{"compound": "K2Na2SnO4", "space_group": "C2/m", "method": "PBEsol", "computed VBM–CBM gap [eV]": 1.30}
{"compound": "PbCd₃Se₂S₂", "space_group": "C2, monoclinic", "system": "[001]–[010] shear strain: +3%", "method": "MS-B86bl", "computed VBM–CBM gap [eV]": 1.71}
{"compound": "W₃MoN₄", "space_group": "P3m1, trigonal", "method": "HSE06", "computed VBM–CBM gap [eV]": 0.00}
{"compound": "GaAl₂N₃", "space_group": "P3̄m1, trigonal", "method": "GLLB-SC", "computed VBM–CBM gap [eV]": 5.01, "observed": "GaAl2N3 (alloy, P63mc): band gap 4.87 eV (film, optical transmittance and reflectance)"}
{"compound": "CaSiN₂ (calcium silicon nitride)", "space_group": "I4̄2d, tetragonal", "method": "SCAN", "computed VBM–CBM gap [eV]": 4.50, "observed": "CaSiN2 (Pbca): optical gap 4.5 eV (at an unstated temperature, by diffuse reflectance)"}
{"compound": "Pd₂GeSi", "space_group": "Pmc2₁, orthorhombic", "system": "fixed Ni₂GeSi cell", "method": "PBEsol", "computed VBM–CBM gap [eV]": 0.00}
{"compound": "Al₄Te₄BrClI₂", "space_group": "P1, triclinic", "method": "HSE06+D3(BJ)", "computed VBM–CBM gap [eV]": 2.58}
{"compound": "AgTlTe", "space_group": "Pnma, orthorhombic", "system": "(001) in-plane biaxial strain of -0.8%", "method": "HSE06", "computed VBM–CBM gap [eV]": 1.15}